Simulation summary

crystal	space group	system	method	result	expt.
cubic tin disulfide	Fd-3m	+1.8% [001]/[110] shear strain	DFT (PBEsol)	energy relative to the unstrained cell 0.812 meV/atom; shear stress 0.625 GPa	-
orthorhombic Cu2SiS3	Imm2	lattice fixed to that of Cu2GeS3	HSEsol	theoretical smallest direct gap 1.080 eV	unstrained Cu2SiS3 (Cc): band gap = 2.56 eV (powder)